Computed values

orthorhombic PdS₂ (No. 61) by r²SCAN+rVV10 (remark: doubtful: the gap is so narrow that the bands may be crossed or inverted) => calculated band gap 0.1 eV; vs experiment: band gap 0.7 eV
cubic CaO₃Si perovskite (No. 221), Nb_Ca, substituted fraction x = 1/8 by r²SCAN+D3(BJ) => net spin moment of the cell 3 μB, largest spin moment on one atom 2.189 μB
θ-NTa, Re_Ta, substituted fraction x = 1/18 by GAM => density of states within about 0.4 eV of the Fermi level 0.187 states/eV per atom
ZrPt₅As (zirconium platinum arsenide) (No. 123) by r²SCAN+rVV10 => density of states within about 0.4 eV of the Fermi level 0.400 states/eV per atom
KLi₂F₃ (potassium lithium fluoride) (No. 139), (100) face, 9.4 Å thick film by N12-SX => ionization energy 8.5 eV
YPt2Ni3 (P6/mmm), Dy substituting for Y, 1 in 6 by GGA-PBEsol => substitution energy 0.2 eV
TaW2S3Se3 (Cm) by r²SCAN (remark: doubtful: it includes the strain energy of another functional's geometry) => formation energy -0.9 eV/atom
RbAg₃Te₂ (rubidium silver telluride) (No. 12), (110) face, 13.0 Å thick film by GGA-PBEsol => mean distance to the nearest neighbour 2.869 Å, distance between the film's outermost nuclei 11.94 Å, shortest distance between two atoms 2.606 Å
(110) intermetallic MgRuGa surface (No. 107), 6.7 Å thick film by HSE (remark: doubtful: it includes the strain energy of another functional's geometry) => surface energy 1.6 J/m2
intermetallic TaCo₃ (No. 139), Ni_Co (site 3 of 3), substituted fraction x = 1/24 by r²SCAN => lattice constant a 3.616 Å, lattice constant c 14.36 Å, mean distance from the doped site to its 12 nearest neighbours 2.558 Å, change in volume per atom 0.103 %
Ag₂Ba₃CuIn₃Mg₆ (No. 42) by BLYP => density of states within about 0.4 eV of the Fermi level 0.661 states/eV per atom
Ru4Ni3 (C2/m), (001) surface, 22.8 Å film by r²SCAN+rVV10 => surface energy 3.2 J/m2
intermetallic Nb₃Mn₂Ru (No. 123), Hf_Nb (next to 8 Mn and 6 Nb), substituted fraction x = 1/12 by GGA-PBEsol => density of states within about 0.4 eV of the Fermi level 0.764 states/eV per atom
CaTiO₃ (calcium titanium oxide) (No. 74) by GGA-PBEsol => calculated widest gap near the Fermi level 2.252 eV, calculated gap between filled and empty levels 2.252 eV; vs experiment: CaTiO3 (Pnma): band gap 3.51 eV (powder, 295 K, UV-vis)
Pb5Se5S (C2/m) by PET-MAD-S 1.6 (machine-learned potential) => shear modulus (Hill average) 17.96 GPa, Young's modulus (Hill average) 46.81 GPa, highest zone-centre vibration of the computed cell 160.1 cm⁻¹, Poisson's ratio (Hill average) 0.303, longitudinal speed of sound in a polycrystal 2.934 km/s, transverse speed of sound in a polycrystal 1.558 km/s
Cd2ZnSe3 (Imm2), As substituting for Se (next to 2 Cd and 2 Zn), 1 in 15 by r²SCAN => lattice constant a 4.206 Å, lattice constant b 12.58 Å, lattice constant c 6.029 Å, mean distance from the doped site to its 4 nearest neighbours 2.508 Å, change in volume per atom -0.195 %